Computed values

tetragonal Al1 Au1 Cu1 In1 Te4 [I-4], under biaxial strain of +0.8% in the (110) plane by PBEsol => atomic volume 29.8 Å3/atom
trigonal S2 Se5 Te1 Ti4 [P3m1] by rev-vdW-DF2 => atomic volume 21.4 Å3/atom
trigonal Hg3 Mg5 S7 Se1 [P3m1] by PBEsol => atomic volume 24.0 Å3/atom
tetragonal Co3 Cu5 Ni1 Pt1 [P4mm] by EAM (force field) => atomic volume 11.7 Å3/atom
hexagonal Ag1 Sc6 Se1 Te1 [P-62m] by r²SCAN => atomic volume 21.6 Å3/atom
urea phase IV (CH4N2O) by r2SCAN+D3(BJ) => atomic volume 8.1 Å3/atom
tetragonal Au1 Cs1 Se2 [P4/mbm], under 0.5 GPa by PBEsol => atomic volume 30.9 Å3/atom
rhombohedral K1 Pb3 [R-3m] by PET-OMAD-S (machine-learned potential) => atomic volume 32.1 Å3/atom
tetragonal Fe5 Pt3 [I-4m2], under 3 GPa by MEAM (force field) => atomic volume 12.8 Å3/atom
tetragonal Al3 Co1 Ni2 [P4/mmm] by r²SCAN => atomic volume 11.6 Å3/atom
triclinic C22H24S2 [P-1], under 0.5 GPa by PET-OMat-S+D3(BJ) (machine-learned potential) => atomic volume 8.7 Å3/atom; vs experimental value: C22H24S2 (P-1) at ambient pressure: volume 9.79 Å³/atom (300 K, diffraction)
orthorhombic C3 Nb1 Ti3 [Cmcm] by HSE06 => atomic volume 11.5 Å3/atom
trigonal Al2 S2 Se3 Zn2 [P-3m1] by HSE06+D3(BJ) => atomic volume 20.3 Å3/atom
trigonal Nb1 S3 Te3 Zr2 [P3m1] by r2SCAN+D3(BJ) => atomic volume 25.1 Å3/atom
monoclinic C8H18As2O4 [C2/m] by rVV10 => atomic volume 10.5 Å3/atom
trigonal Mo2 S5 Se3 Ta2 [P3m1], under 3 GPa by rev-vdW-DF2 => atomic volume 18.2 Å3/atom
orthorhombic Ba1 Bi4 Cd4 S2 Sr3 [Amm2], under 3 GPa by optPBE-vdW => atomic volume 30.8 Å3/atom
orthorhombic Au3 W1 [Pmmn], +0.75% [010] uniaxial strain by PBEsol => atomic volume 16.6 Å3/atom
PtAu15 [P-6m2] by PBEsol => atomic volume 16.9 Å3/atom
trigonal Ir2 Ni1 [P-3m1] by PET-OMat-S (machine-learned potential) => atomic volume 13.5 Å3/atom
trigonal Se10 Sn3 V2 [P-3m1], under 4 GPa by rVV10 => atomic volume 22.7 Å3/atom
Rb3O4F [I4/mmm] by SevenNet-0 (machine-learned potential) => atomic volume 21.8 Å3/atom
trigonal Hf1 Sn2 Ti3 [P-3m1] by r²SCAN => atomic volume 19.1 Å3/atom
tetragonal Fe1 Mn1 Nb1 Sc1 [P4_2/mmc] by PBEsol => atomic volume 14.1 Å3/atom